First-principles data

Compound, Symmetry, Case, Method, Remark, Result, observed
Y2CrN, R-3m, -, DFT (PBEsol), -, formation energy -0.43 eV per atom, -
monoclinic nickel(II) tungstate, -, biaxially strained by +0.75% in the (010) plane, PBEsol+DMFT, not the ground state, largest lasting moment of a d shell in the paramagnet 1.855 μB; largest instantaneous moment of a d shell 1.899 μB, -
CaO2 (calcium peroxide), C2/c, biaxially strained by -1.5% in the (001) plane, revTPSS, -, calculated smallest direct gap 3.301 eV, -
ZrTi3Ag4In4, P-43m, -, DFT (r2SCAN), doubtful: the gap is so narrow that the bands may be crossed or inverted, calculated band gap 0.13 eV, -
Pd3Al, I4/mmm, -, DFT (PBEsol), -, formation energy -0.62 eV per atom, -
TiP-type molybdenum monocarbide, -, -, r²SCAN+SOC, -, volume 10.4 Å³ per atom, -
Y3C2, P-3m1, -, MS-B86bl, -, density of states within about 0.2 eV of the Fermi level 0.365 states/eV per atom, -
BaCu, R-3m, -, DFT (PBEsol), -, volume 33.5 Å³ per atom, -
BiFeB2O6, R-3, -, DFT (r2SCAN), not the ground state, volume 10.8 Å³ per atom, -
TiPtSi, P63mc, -, r²SCAN-L, -, volume 15.5 Å³ per atom, -
Hf3Sn, P63/mmc, -, CHGNet 0.3.0 (machine-learned potential), -, volume 21.8 Å³ per atom, -
CsCl-type cesium iodide, Pm-3m, 1 GPa, DFT (PBEsol), without LO-TO splitting, highest zone-center phonon 70 cm⁻¹, CsI (Pm-3m) at ambient pressure: highest zone-centre phonon = 63.71 cm⁻¹ (measured phonon dispersion)
PbFCl-type SrFI, -, -, DFT-LDA, -, volume 24.5 Å³ per atom, -
15R-zinc(II) sulfide, -, biaxially strained by +4.5% in the (0001) plane, DFT (PBEsol), -, lowest optical phonon at the zone centre (negative if imaginary) 49.14 cm⁻¹, -
Cu2Ga2Se3S, C2, 1 GPa, DFT (r2SCAN), without LO-TO splitting, highest zone-center phonon 334 cm⁻¹, -
BiNbO4 (bismuth niobate), Cmc21, -, MACE-MPA-0+D3(BJ) (machine-learned potential), -, lowest optical phonon at the zone centre (negative if imaginary) -84.41 cm⁻¹, -
BaRh2As, R-3m, -, hybrid DFT (HSE06), -, volume 22.0 Å³ per atom, -
Al7PSb6, I-4m2, -, DFT (r2SCAN), -, lattice constant a 4.300 Å; lattice constant c 42.45 Å; density 4.022 g/cm³; mean distance to the nearest neighbour 2.619 Å, -
TiAuIn, F-43m, -, LAK, -, electron effective mass 0.90 electron masses, -
Mo2B3, Imm2, -, DFT (r2SCAN), -, volume 9.7 Å³ per atom, -
RbLaTl2I6, R3, -, MS1, -, formation energy -1.32 eV per atom, -
Ti2VCu, P42/mmc, -, DFT (PBEsol), -, bulk modulus 153 GPa, -
NbZrN, P4/nmm, -, SevenNet-l3i5 (machine-learned potential), -, shear modulus (Hill average) 68.15 GPa; Young's modulus (Hill average) 171.2 GPa; elastic constant C11 255.4 GPa; elastic constant C12 134.3 GPa; elastic constant C13 46.61 GPa; elastic constant C33 156.1 GPa, -
RbBiCl3F, Cm, -, DFT (PBEsol), -, static dielectric constant 12.2, -